Computed values

According to DFT-HSE06, AlN2Sc (Pmc2_1) has a theoretical min. direct gap of 3.372 eV.

According to DFT-r2SCAN, CsAgMgTe2 (I-4m2) (-1.5% uniaxial strain along [100]) has a minimum optical phonon frequency ω_min at the Γ point (imaginary modes negative) of 43.37 1/cm, a relative permittivity ε_r (electronic contribution, averaged over directions) of 5.405 and a static refractive index n(0) averaged over directions of 2.325.

At the DFT-PBEsol level, In2S3 (Imm2) (+2% uniaxial strain along [100]) (remark: without LO-TO splitting) shows a top zone-centre optical mode of 348 1/cm. In the lab, unstrained In2S3 (beta, I41/amd) shows a highest zone-centre phonon of 368 cm⁻¹ (300 K, Raman).

At the DFT-HSE06 level, Ta7Pt (I4/mmm) (-1% uniaxial strain along [100]) shows a near-Fermi-level density of states (DOS, window half-width ≈ 0.2 eV) of 0.585 states/eV per atom, a strain energy per atom of 1.051 meV atom⁻¹ and an applied uniaxial stress (σ > 0 for tension) of -2.046 GPa.